Calculations on C9H8BrNO2 [P-1] (at 2 GPa) with PBEsol+D3(BJ) yield a calculated band gap of 1.68 eV.
Calculations on Nb6Mg3Ag [Amm2] with r²SCAN-L yield a calculated band gap of 0.00 eV.
With PBEsol, we obtain for ZrMoSi [Pnma] (-2% biaxial strain in the (100) plane) a calculated band gap of 0.00 eV.
Experimentally, AgSbO3 (R-3) has a band gap of 2.5 eV (ilmenite, ceramic, 300 K, spectroscopic ellipsometry). Calculations on ilmenite AgSbO3 with r²SCANh yield a calculated band gap of 1.42 eV.